First-principles data

## Ru$_{4}$AsP (space group P4mm)
PET-OMat-S (machine-learned potential) results
E$_{form}$: -0.11 eV per atom

## BiSbTe$_{3}$, two-dimensional structure
HSE06@PBE results
theoretical energy gap: 1.20 eV

## PbSnC$_{2}$ (space group P$\bar{4}$m2)
optB88-vdW results
theoretical energy gap: 0.00 eV

## PbSi$_{5}$N$_{8}$ (space group R$\bar{3}$m), biaxially strained by +4.5% in the (0001) plane, cell otherwise fixed
HSE06@PBE results
theoretical energy gap: 1.86 eV

## Ga2TeS (space group R-3m)
LAK results
Fermi-level density of states: 0.430 states/eV per atom
average Fermi velocity: 9.321 10⁵ m/s

## TiTaGeSi$_{3}$ (space group C2), at a pressure of 3 GPa
PBE results
volume per atom: 14.7 Å³ per atom

## LiNi$_{3}$AlO$_{5}$ (space group C2/m)
PBE+U results
E$_{form}$: -1.96 eV per atom

## wurtzite mercury(II) telluride, +1.5% (11$\bar{2}$0) biaxial strain
PBE+D3(BJ) results
volume per atom: 35.5 Å³ per atom
lab value: unstrained HgTe (F-43m): volume = 33.70 Å³/atom (diffraction)

## iron diarsenide (FeAs$_{2}$) (space group Pnnm)
WC results
theoretical minimum direct band gap: 0.402 eV

## GeSi$_{2}$ (space group Cm)
Tersoff (force field) results
volume per atom: 20.8 Å³ per atom

## η2-AlCu (space group C2/m), +0.8% uniaxial strain along [100]
PET-OMAD-S (machine-learned potential) results
strain energy: 0.368 meV/atom
uniaxial stress (tension positive): 1.106 GPa

## BaCaZr$_{2}$O$_{6}$ (space group Pmm2)
PBE results
lowest optical-branch frequency at the BZ center (negative for an imaginary mode): 82.80 cm^-1
mean electronic dielectric constant ε$_{∞}$: 4.573
n$_{∞}$ (orientational average): 2.138